DFT results

According to DFT-PBEsol, In2Ga2As3Sb in P3m1 (+0.8% uniaxial strain along [1-100]) (remark: without LO-TO splitting) has a top optical phonon of 244 cm-1.
According to DFT-PBEsol, HfPdZn₄ in P6/mmm, no. 191 (remark: without LO-TO splitting) has a top optical phonon of 234 cm-1.
At the PET-OMat-S (machine-learned potential) level, MnRuPdAl in F-43m (remark: not the ground state; without LO-TO splitting) shows a top optical phonon of 284 cm-1.
At the SevenNet-l3i5 (machine-learned potential) level, Al₃Bi₄In in P3m1, no. 156 (at the lattice parameters of InAl₃Sb₄) (remark: without LO-TO splitting) shows a top optical phonon of 264 cm-1.
According to PET-OMat-S (machine-learned potential), Ir₂MgTa in I4/mmm, no. 139 (remark: without LO-TO splitting) has a top optical phonon of 330 cm-1.
At the DFT-PBEsol level, Br₂CaCd in R-3m, no. 166 (remark: without LO-TO splitting) shows a top optical phonon of 246 cm-1.
According to HISS, LiLuSTe in P3m1 (remark: without LO-TO splitting) has a top optical phonon of 390 cm-1.
According to DFT (r2SCAN), CuFr₅O₂S in P4/mmm, no. 123 (remark: without LO-TO splitting) has a top optical phonon of 616 cm-1.
At the PET-OMAD-S (machine-learned potential) level, S₂Sc₂Te in Immm, no. 71 (remark: without LO-TO splitting) shows a top optical phonon of 323 cm-1.
At the PET-OMAD-S (machine-learned potential) level, Ge2SnS2Te in P3m1 (remark: without LO-TO splitting) shows a top optical phonon of 235 cm-1.
At the DFT-PBEsol level, AgRh4Ti5 in P4/mmm (remark: without LO-TO splitting) shows a top optical phonon of 293 cm-1.
At the DFT-PBEsol level, Al₃As₂Ga₂P₃ in R3m, no. 160 (ε_biax = -0.5% in the (0001) plane) (remark: without LO-TO splitting) shows a top optical phonon of 448 cm-1.
According to DFT-PBEsol, Ag₂GaInSe₂Te₂ in C2, no. 5 (ε_biax = +1% in the (001) plane) (remark: without LO-TO splitting) has a top optical phonon of 213 cm-1.
According to DFT-PBEsol, As₂Ni in C2/c, no. 15 (remark: without LO-TO splitting) has a top optical phonon of 323 cm-1.
At the HISS level, AlPO4 in P21 (remark: without LO-TO splitting) shows a top optical phonon of 1310 cm-1.
When P2SiZn (I-42d) is measured, the highest zone-centre phonon is 494 cm⁻¹ (optical phonon spectroscopy). According to DFT-PBEsol, P₂SiZn in Pna2₁, no. 33 (remark: without LO-TO splitting) has a top optical phonon of 495 cm-1.
At the Stillinger-Weber (force field) level, HgSe₂Te₃Zn₄ in R3m, no. 160 (remark: without LO-TO splitting) shows a top optical phonon of 306 cm-1.
At the MACE-MPA-0 (machine-learned potential) level, Ti2ZnAl in I4/mmm (remark: without LO-TO splitting) shows a top optical phonon of 301 cm-1.
According to DFT (r2SCAN), Si₃Sn in Pmmn, no. 59 (ε_biax = -0.75% in the (010) plane) (remark: without LO-TO splitting) has a top optical phonon of 501 cm-1.
According to DFT (LDA), AgAt₄In in I-4, no. 82 (remark: without LO-TO splitting) has a top optical phonon of 156 cm-1.
According to DFT-PBEsol, InAl3P2As2 in Amm2 (+1.2% uniaxial strain along [100]) (remark: without LO-TO splitting) has a top optical phonon of 399 cm-1.
According to DFT-PBEsol, Ba₂In₃Mg in Cm, no. 8 (ε_biax = +0.75% in the (001) plane) (remark: without LO-TO splitting) has a top optical phonon of 213 cm-1.
According to PET-OMat-S (machine-learned potential), Ge₂MgRh₂Sr in P-3m1, no. 164 (remark: without LO-TO splitting) has a top optical phonon of 311 cm-1.
According to DFT (r2SCAN), CInOSc in R-3m, no. 166 (remark: without LO-TO splitting) has a top optical phonon of 589 cm-1.